DFT results

Calculations on rock-salt PbS (+1.5% uniaxial deformation along [110]) with LDA (remark: without LO-TO splitting) yield a highest Γ-point phonon frequency of 95 cm⁻¹. Measurements on unstrained PbS (Fm-3m) find a highest zone-centre phonon of 65.04 cm⁻¹ (300 K, zone-centre TO phonon). Calculations on GeHfPZr (space group R3m) with PBEsol+SOC yield a N(E) within ~0.2 eV of E_F of 0.723 states/eV per atom and a Fermi velocity averaged over the Fermi surface of 2.803 10⁵ m/s. With optB86b-vdW, we obtain for ordered ScSb0.5P0.5 (space group P6_3/mmc) a volume per atom of 21.6 Å³ per atom. Calculations on C2N3Nb2W3 (space group P-6m2) with HSE06 yield a ΔE_f of -0.49 eV/atom.